{"formula": "manganese germanide MnGe4", "sg": "Im-3m, #229", "xc": "MACE-MPA-0 (machine-learned potential)", "V/N [Å3/atom]": 18.6}
{"formula": "Sn3H12GaN", "sg": "R3m", "xc": "HSE06+D3", "V/N [Å3/atom]": 15.3}
{"formula": "ordered Cd0.5Hg0.5Se0.25S0.5Te0.25", "sg": "Pm, #6", "xc": "optB88-vdW", "V/N [Å3/atom]": 30.2}
{"formula": "potassium calcium bismuth arsenide K4Ca4BiAs3", "sg": "I4mm, #107", "xc": "GGA-PBEsol", "V/N [Å3/atom]": 34.4}
{"formula": "zinc selenide ZnSe", "case": "+1.5% axial strain in the [111] direction", "xc": "Stillinger-Weber (force field)", "V/N [Å3/atom]": 22.9, "experimental value": "unstrained ZnSe (F-43m): volume 22.55 Å³/atom (diffraction)"}
{"formula": "gold calcium antimonide AuCaSb", "sg": "F-43m, #216", "xc": "vdW-DF-cx", "V/N [Å3/atom]": 25.9, "experimental value": "AuCaSb (P63/mmc): volume 23.85 Å³/atom (diffraction)"}
{"formula": "beryllium manganese oxide BeMn2O3", "sg": "Imm2, #44", "xc": "r2SCAN+rVV10", "remark": "not the ground state", "V/N [Å3/atom]": 10.8}
{"formula": "zinc-blende CdSe", "sg": "F-43m, #216", "case": "-1.5% axial strain in the [110] direction", "xc": "PBE0", "V/N [Å3/atom]": 28.8, "experimental value": "unstrained CdSe (P63mc): volume 28.05 Å³/atom (diffraction)"}
{"formula": "ordered ReSTe0.25Se0.75", "sg": "R3m, #160", "xc": "HISS", "V/N [Å3/atom]": 19.1}
{"formula": "GaSH", "sg": "P1, #1", "xc": "HSE06+D3(BJ)", "V/N [Å3/atom]": 18.3}
{"formula": "CsBiN", "sg": "C2/m", "xc": "HSEsol", "V/N [Å3/atom]": 37.0}
{"formula": "Cu-Ga-Al compound CuGaAl", "sg": "I4mm, #107", "xc": "TPSS", "V/N [Å3/atom]": 14.5}
{"formula": "ordered Mg0.5Zn0.5O", "sg": "I4_1/amd, #141", "case": "-1.6% axial strain in the [001] direction", "xc": "GGA-PBEsol", "V/N [Å3/atom]": 9.5}
{"formula": "Ba3Pd3Zn3GaSi2", "sg": "Cm", "xc": "GGA-PBEsol", "V/N [Å3/atom]": 23.1}
{"formula": "Ca-Zn-In compound CaZn2In", "sg": "P4/mmm, #123", "xc": "DFT-LDA", "V/N [Å3/atom]": 19.9}
{"formula": "Pd2AuZn3", "sg": "P4/mmm", "case": "+0.5% biaxial strain in the (001) plane", "xc": "HSE", "V/N [Å3/atom]": 14.8}